vdW-DF-cx gives tetragonal calcium tungstate a longitudinal speed of sound of 4.51 km/s, a transverse speed of sound of 2.34 km/s and a Debye temperature of 329 K. In experiments on CaWO4 (I41/a), the longitudinal speed of sound is 4.616 km/s (tetragonal, 293 K, Hill average of measured adiabatic single-crystal elastic constants), the transverse speed of sound is 2.465 km/s (tetragonal, 295 K, Hill average of single-crystal elastic constants) and the Debye temperature is 348.1 K (tetragonal, 295 K, from elastic constants, Hill average of single-crystal elastic constants). revTPSS gives chalcopyrite copper iron sulfide a longitudinal speed of sound of 4.93 km/s, a transverse speed of sound of 2.14 km/s and a Debye temperature of 276 K. Experimentally, CuFeS2 (I-42d) has a longitudinal speed of sound of 4.72 km/s (tetragonal chalcopyrite, ceramic, 300 K, ultrasonic 5 MHz transducer), a transverse speed of sound of 2.536 km/s (tetragonal chalcopyrite, ceramic, 300 K, ultrasonic 5 MHz transducer) and a Debye temperature of 319 K (tetragonal chalcopyrite, ceramic, 300 K, from elastic constants, derived from ultrasonic sound velocities). OFR2 predicts that H-phase Ti2CS has a longitudinal speed of sound of 8.97 km/s, a transverse speed of sound of 5.45 km/s and a Debye temperature of 775 K. When it is measured, the longitudinal speed of sound is 8.2 km/s (hexagonal 211 MAX phase, ceramic, 300 K, ultrasonic echo-pulse), the transverse speed of sound is 5200 m/s (polycrystal) and the Debye temperature is 745 K (hexagonal 211 MAX phase, ceramic, 300 K, from elastic constants, ultrasonic time-of-flight). LAK gives C15 CsBi2 a longitudinal speed of sound of 2.28 km/s, a transverse speed of sound of 1.14 km/s and a Debye temperature of 109 K. When it is measured, the Debye temperature is 123 K (single crystal, calorimetric, low-temperature specific heat). rVV10 predicts that AlB2-type CrB2 (P6/mmm) has a longitudinal speed of sound of 9.82 km/s, a transverse speed of sound of 5.96 km/s and a Debye temperature of 986 K. When CrB2 (P6/mmm) is measured, the Debye temperature is 690 K (calorimetric, corrected for antiferromagnetic magnon contribution, low-temperature heat capacity). BLYP gives bcc tungsten a longitudinal speed of sound of 4.95 km/s, a transverse speed of sound of 2.65 km/s and a Debye temperature of 345 K. As measured, it has a longitudinal speed of sound of 5.41 km/s (bulk (plate) velocity, drawn), a transverse speed of sound of 2840 m/s (bcc) and a Debye temperature of 400 K (compiled low-temperature limit). rev-vdW-DF2 predicts that chalcopyrite ZnSnAs2 (I-42d) has a longitudinal speed of sound of 4.23 km/s, a transverse speed of sound of 2.39 km/s and a Debye temperature of 265 K. Experiment gives it a transverse speed of sound of 2.49 km/s and a Debye temperature of 271 K (chalcopyrite). r2SCAN+D4 gives SmPd2Al3 (P6/mmm, No. 191) a longitudinal speed of sound of 5.55 km/s, a transverse speed of sound of 3.12 km/s and a Debye temperature of 397 K. PBE gives hcp Zn (P63/mmc) a longitudinal speed of sound of 4.04 km/s, a transverse speed of sound of 2.30 km/s and a Debye temperature of 298 K. Measurements on Zn (P63/mmc) find a longitudinal speed of sound of 4210 m/s (rolled), a transverse speed of sound of 2.44 km/s (298 K) and a Debye temperature of 234 K (moderate-temperature value). revTPSS predicts that scheelite-type strontium molybdate (I41/a, No. 88) has a longitudinal speed of sound of 4.88 km/s, a transverse speed of sound of 2.65 km/s and a Debye temperature of 357 K. In experiments on it, the longitudinal speed of sound is 5.106 km/s (298 K, Hill average from single-crystal elastic constants, ultrasonic pulse), the transverse speed of sound is 2.712 km/s (Hill average from single-crystal elastic constants, ultrasonic pulse) and the Debye temperature is 252 K (scheelite, from elastic constants). SCAN gives hcp hafnium (P63/mmc, No. 194) a longitudinal speed of sound of 3.67 km/s, a transverse speed of sound of 1.98 km/s and a Debye temperature of 236 K. Experimentally, it has a longitudinal speed of sound of 3671 m/s (hcp, 293 K), a transverse speed of sound of 2000 m/s, or 2 km/s (hcp) and a Debye temperature of 252 K (hex). LAK gives tiemannite (mercury selenide) a longitudinal speed of sound of 2.88 km/s, a transverse speed of sound of 1.35 km/s and a Debye temperature of 141 K. When it is measured, the Debye temperature is 151 K.